DFT results

When Ta4WC5 (I4/mmm) is calculated with r2SCAN meta-GGA, the V/N is 11.0 Å^3/atom.
When hexagonal ZnIn2S4 (#186) is calculated with PET-MAD-S 1.6+D3(BJ) (machine-learned potential), the V/N is 22.7 Å^3/atom. When ZnIn2S4 (P63mc) is measured, the volume is 22.63 Å³/atom (diffraction).
When Cu3In (P63/mmc) is calculated with r2SCAN meta-GGA, the V/N is 13.9 Å^3/atom.
When SrPb2Te2Se (C2/m) is calculated with DFT (PBEsol), the V/N is 32.6 Å^3/atom.
When CaIrAu (#74) is calculated with r2SCAN+rVV10, the V/N is 19.0 Å^3/atom.
When ferroelectric LiNbO3 (R3c) is calculated with r2SCAN meta-GGA, the V/N is 10.6 Å^3/atom. Experimentally, LiNbO3 (R3c) has a volume of 10.55 Å³/atom (diffraction).
When Y2Fe2In (#10) is calculated with DFT-LDA, the V/N is 19.3 Å^3/atom.
We ran DFT (PBEsol) on Na3Ba3As2Bi (#189) and found that its V/N is 31.2 Å^3/atom.
We ran HSE06 hybrid DFT on CaC2 (#136) and found that its V/N is 17.3 Å^3/atom. Experiment gives CaC2 (P-1) a volume of 16.32 Å³/atom (diffraction).
We ran HSE06 hybrid DFT on BaCu2Ge (#12) and found that its V/N is 22.5 Å^3/atom.
When NaPb4B3N6 (#229) is calculated with HSE06 hybrid DFT, the V/N is 15.5 Å^3/atom.
We ran HSE06 hybrid DFT on HfSi2 (P21/m) and found that its V/N is 16.2 Å^3/atom. Measurements on HfSi2 (Cmcm) find a volume of 16.23 Å³/atom (diffraction).